crystal & space group & method & cell volume per atom [Å³ per atom] & experiment \\
\hline
LaCu$_{2}$Au$_{4}$ & R$\bar{3}$m & r²SCAN & 19 & - \\
Ti$_{2}$NbAl & Cmcm & r²SCAN & 17 & - \\
Cu$_{2}$MnV$_{3}$S$_{8}$ & R$\bar{3}$m & r2SCAN+rVV10 & 17 & - \\
NbMoSn$_{2}$ & I4/mmm & r²SCAN & 20 & - \\
Ba2Sr2MnFeWSbO12 & P42 & r²SCAN & 13 & - \\
zinc germanium nitride (ZnGeN$_{2}$) & P$\bar{4}$m2 & r²SCAN & 11 & ZnGeN2 (Pna21): volume = 11.40 Å³/atom (diffraction) \\
Al$_{2}$Mo$_{4}$O$_{9}$ & P$\bar{3}$ & r2SCAN+U & 11 & - \\
zinc (Zn) & P6/mmm & r2SCAN+rVV10 & 17 & Zn (P63/mmc): volume = 15.21 Å³/atom (diffraction) \\
Y4GaN5 & Pca21 & r²SCAN & 14 & - \\
V$_{2}$Fe$_{4}$BeSi & P4/mmm & r²SCAN & 10 & - \\
Ru$_{2}$WO$_{7}$ & Cmmm & r2SCAN+rVV10 & 13 & - \\
SrNi$_{4}$Si & Pnma & r²SCAN & 15 & - \\
NiSnSb2S6 & P21/c & r2SCAN+rVV10 & 21 & - \\
CoHfS$_{3}$ & P3m1 & r2SCAN+rVV10 & 20 & - \\
Zr$_{2}$Bi & I4/mmm & r²SCAN & 24 & - \\
Ba$_{3}$Sn$_{3}$N$_{4}$ & P4/nmm & r²SCAN & 22 & - \\